Simulation summary

crystal; space group; system; lab value; functional; result
Zn₄SO₃; P4̄3m; -; -; PBEsol+D3; bulk modulus 136 GPa
Cd₃SSe₂; P3̄m1; (112̄0) facet, 5.9 Å slab; -; PBEsol; "mean distance to the nearest neighbour 2.713 Å; distance between the film's outermost nuclei 3.980 Å; shortest distance between two atoms 2.642 Å"
Pb₂AlCo₂; P3̄m1; (101̄0) facet, 3.5 Å slab; -; RPBE; density of states within about 0.2 eV of the Fermi level 1.435 states/eV per atom
Al₂Hf; Fd3̄m; -; -; PBE; density of states within about 0.4 eV of the Fermi level 0.387 states/eV per atom
ordered NaTa₀.₅Nb₀.₅O₃; R3; -; -; LAK; mean electron mass 0.76 electron masses
ZrSiGeO₆; P2; -; -; rigid-ion Morse (force field); highest zone-centre vibration of the computed cell 1073 cm⁻¹
ordered SnS₁.₅Se₀.₅; Imm2; -; -; PBEsol; "lattice constant a 7.352 Å; lattice constant b 7.459 Å; lattice constant c 10.45 Å; density 4.784 g/cm³; mean distance to the nearest neighbour 2.592 Å; shortest distance between two atoms 2.568 Å"
AlVLi₂O₄; Pmmn; neutral Li on the vanadium site, 32-atom supercell; -; r2SCAN+rVV10; "net spin moment of the cell 4 μB; largest spin moment on one atom 1.112 μB"
ordered Hf₀.₅Zr₀.₅C; R3̄m; -; -; PBE; density of states within about 0.4 eV of the Fermi level 0.149 states/eV per atom
ordered Hf₀.₅Ti₀.₅Se₂; P2₁/m; (010) facet, 7.7 Å slab; -; LDA; ionization potential 6.2 eV
Al₃Ga₂InSb₆; P31m; -; -; PBE; energy of formation -0.1 eV per atom
AuHf₂; I4/mmm; -; a = 3.231, c = 11.606 Å (X-ray powder diffraction); PBE; "lattice constant a 3.246 Å; lattice constant c 11.70 Å; density 14.93 g/cm³; mean distance to the nearest neighbour 2.979 Å; shortest distance between two atoms 2.979 Å"